At the PBEsol level, HfZr5N6 [#187] (+2% biaxial strain in the (10-10) plane) shows an electronic density of states near the Fermi level (within about 0.4 eV) of 0.293 states/eV per atom, an elastic strain energy of 16.05 meV/atom and an average in-plane normal stress (+ tensile, − compressive) of 10.77 GPa. At the MACE-MPA-0 (machine-learned potential) level, TlInClBr [#99] shows a formation energy of -0.93 eV per atom. At the PET-OMat-S+D3(BJ) (machine-learned potential) level, ordered H2Mg0.5Zn0.5O2 [#12] (-0.75% uniaxial strain along [010]) shows a volume per atom of 8.0 A^3/atom. According to rev-vdW-DF2, CdZn3S4 [P4mm] has a formation energy of -0.28 eV per atom. According to r2SCAN, ZnSnO2 [#74] (at 2 GPa) has a volume per atom of 16.0 A^3/atom. According to PET-OMAD-S (machine-learned potential), hcp Ta [P63/mmc] has a softest optical mode frequency at q = 0 (negative if unstable) of 92.92 1/cm. At the PET-MAD-S 1.6 (machine-learned potential) level, rock salt calcium sulfide [#225] (-0.75% biaxial strain in the (001) plane) shows a volume per atom of 22.9 A^3/atom. When unstrained CaS (Fm-3m) is measured, the volume is 23.03 Å³/atom (diffraction). According to PBEsol, B1 indium nitride (on the lattice of HfN) has a calculated minimum direct band gap of 1.917 eV. Measurements on unstrained InN (P63mc) find a band gap of 0.7 eV (approximate). According to PBE, chalcopyrite zinc germanium arsenide (+0.5% uniaxial strain along [001]) has an elastic strain energy of 0.109 meV/atom and an applied uniaxial stress (σ > 0 for tension) of 0.324 GPa. According to PBE+D4, GaAs (gallium arsenide) (+1% biaxial strain in the (110) plane) has a volume per atom of 23.3 A^3/atom. As measured, unstrained GaAs (F-43m) has a volume of 22.59 Å³/atom (diffraction). At the PBE level, Cu2BiSbS4 [P21/m] (-1.2% uniaxial strain along [010]) shows a cell parameter a of 6.216 Å, a lattice constant b of 3.848 Å, a lattice constant c of 14.58 Å, a mass density of 5.580 g/cm³, a mean nearest-neighbor separation of 2.369 Å and a shortest bond length from Bi to its first coordination sphere of 2.592 Å. According to PBE, In2Al5P7 [#160] (on the lattice of In2Ga5P7) has a conduction-band effective mass of 0.37 m_e. At the MACE-MPA-0 (machine-learned potential) level, Y3TiO6 [#189] (-1% biaxial strain in the (0001) plane) shows an elastic strain energy of 1.536 meV/atom and an average in-plane normal stress (+ tensile, − compressive) of -1.417 GPa. At the GFN1-xTB (tight binding) level, 4H-germanium carbide (remark: without LO-TO splitting) shows a maximum zone-center phonon frequency (no LO-TO splitting) of 685 1/cm. At the PBEsol level, GeSi2O6 [C2] (+2.4% uniaxial strain along [100]) shows a volume per atom of 13.2 A^3/atom. According to AM05, Se (selenium) [#152] (-3% biaxial strain in the (0001) plane) (remark: doubtful: the gap is so narrow that the bands may be crossed or inverted) has a calculated minimum direct band gap of 0.157 eV. Experimentally, unstrained Se (P3221) has a smallest direct gap of 1.95 eV (at an unstated temperature). At the PBEsol level, InAlPAs [Pmm2] shows a mass density of 4.287 g/cm³, a mean nearest-neighbor separation of 2.450 Å, a cell parameter a of 4.065 Å, a lattice constant b of 4.091 Å, a lattice constant c of 5.771 Å and a mean Al-site bond distance (CN = 4) of 2.429 Å. At the WC level, RuSi2 [#225] shows a N(EF) of 0.857 states/eV per atom and an average Fermi velocity of 5.126 10⁵ m/s. At the HSE06@PBE level, ordered Hg0.5Zn0.5S [#8] shows a calculated band gap of 1.45 eV. At the SevenNet-0 (machine-learned potential) level, ordered GaAs0.75P0.25 [#215] shows an empirically predicted hardness HV of 4.365 GPa, a polycrystalline longitudinal sound velocity of 4.601 km/s, a shear sound speed (polycrystalline) of 2.444 km/s and a Debye temperature derived from elastic moduli of 286.2 K. At the PBEsol level, Ni2AgGe [#225] (on the lattice of Ni2ZnGe) shows a bulk modulus B of 257 GPa. At the r2SCAN level, ordered Tl2CTe0.5Se0.25S0.25 [#160] (+2% biaxial strain in the (11-20) plane) shows a volume per atom of 26.4 A^3/atom. At the EAM (force field) level, Co3Au5 [#99] shows a bulk modulus B of 176 GPa. At the r2SCAN level, Mn3SnC [#221] shows a magnetic moment of 2.14 μ_B/atom. Experimentally, it has a saturation moment per atom of 0.42 μB (perovskite, ferromagnetic, per Mn atom).